[rigid-ion Morse (force field)] Sn3SiO8 [R-3]: shear modulus (Hill average) = 111.8 GPa, Young's modulus (Hill average) = 291.5 GPa, elastic constant C11 = 448.5 GPa, elastic constant C12 = 188.1 GPa, elastic constant C13 = 124.1 GPa, elastic constant C33 = 468.2 GPa
[PBEsol] BAl2Sb3 [I-4m2, #119]: volume = 25.3 Å³/atom
[PBE+D3(BJ)] HgCdSTe [P3m1, #156] (remark: doubtful): elastic constant C44 = 8.68 GPa, Poisson's ratio (Hill average) = 0.400, longitudinal speed of sound in a polycrystal = 2.980 km/s, transverse speed of sound in a polycrystal = 1.217 km/s, elastic Debye temperature = 131.9 K
[PBE] T′-CuPr2O4 [I4/mmm, #139], under biaxial strain of +0.8% in the (001) plane: lattice constant a = 4.002 Å, lattice constant c = 11.87 Å, density = 7.150 g/cm³, mean distance to the nearest neighbour = 2.201 Å, shortest distance from Cu to its first shell of neighbours = 2.001 Å, longest distance from Cu to its first shell of neighbours = 2.001 Å; vs observed: unstrained CuPr2O4 (I4/mmm): a = 3.962, c = 12.236 Å (293 K, neutron powder diffraction)
[PBE] Sr3SiSe [P3m1]: lattice constant a = 4.969 Å, lattice constant c = 8.269 Å, density = 3.474 g/cm³, mean distance to the nearest neighbour = 3.119 Å
[PBE] TlTe [I4/mcm], +2% biaxial strain in the (100) plane, other dimensions held: calculated band gap = 0.00 eV
[LDA] Zn6S2Se3Te [P3m1]: volume = 21.4 Å³/atom
[PBE] Cr2BaAs2 [I4/mmm, #139]: calculated band gap = 0.00 eV; vs observed: band gap = 0 eV (ThCr2Si2 type tetragonal, metallic, no gap)